Simulation summary

r2SCAN+rVV10 predicts that alpha-ferric oxide has a volume per atom of 9.9 A^3/atom. In experiments on it, the volume is 10.09 Å³/atom (diffraction).
HSE06+D3 predicts that AgMg2GaTe4 (space group I-42m) has a volume per atom of 30.6 A^3/atom.
r2SCAN+rVV10 predicts that Ga8Ge (space group Fmmm) has a volume per atom of 17.9 A^3/atom.
r²SCAN predicts that BaCa7Hf12O32 (space group Cm) has a formation enthalpy of -3.61 eV atom⁻¹.
r²SCAN predicts that Zn5In2Te8 (space group I-4m2) has a bulk modulus B0 of 39 GPa.
r2SCAN+rVV10 predicts that La3Nd2Sn4 (space group P21/c) has a formation enthalpy of -0.95 eV atom⁻¹.
r2SCAN+rVV10 gives the (11-1) facet of Pd2SbSr2 (space group C2/c) a surface energy of 0.95 J/m^2.
r²SCAN gives the (100) surface of CaTaO2N (space group Pnma) a surface energy of 1.30 J/m^2.
r2SCAN+rVV10 gives Ag2In2Se3Te (space group C2) a G-modulus of 13 GPa and a modulus of elasticity of 35 GPa.
r²SCAN gives Al4Ba6La2O15 (space group Cc) (remark: without LO-TO splitting) a highest optical phonon frequency at Γ of 813 1/cm.
r²SCAN predicts that CaSnSr (space group Pnma) has an energy separation between the CBM and the opposite-spin conduction band edge of 0.00 eV, a vertical energy gap from the conduction band edge to the next band up of 0.85 eV, a smallest separation ΔE_min to the next band for near-edge hole states of 0.19 eV, a hole effective mass in the lightest direction of 0.23 m₀, a maximum eigenvalue of the hole effective-mass tensor of 1.97 m₀ and a magnitude of the exchange splitting of the valence band edge of 0.00 eV.
HSE06 gives AgCdCuS4Si (space group I-4) a lowest antisite pair formation energy of 0.17 eV.
RPA, on RPBE's structures gives the (100) facet of BN3Zr4 (space group Pm-3m) (sites: 1) an E_ads(H) from the RPA of -0.31 eV.
G0W0 with spin-orbit coupling gives Ag2BGaS4 (space group I-4) a theoretical energy gap of 2.87 eV.
r²SCAN gives Ag3CuIn (space group Pnma) a mean E_vac for a set of vacancies of 0.59 eV.
HSE06 predicts that SrTeO4 (strontium tellurate) (space group Pbcn) has a theoretical lowest direct bandgap of 4.43 eV and a theoretical band gap with SOC of 4.41 eV.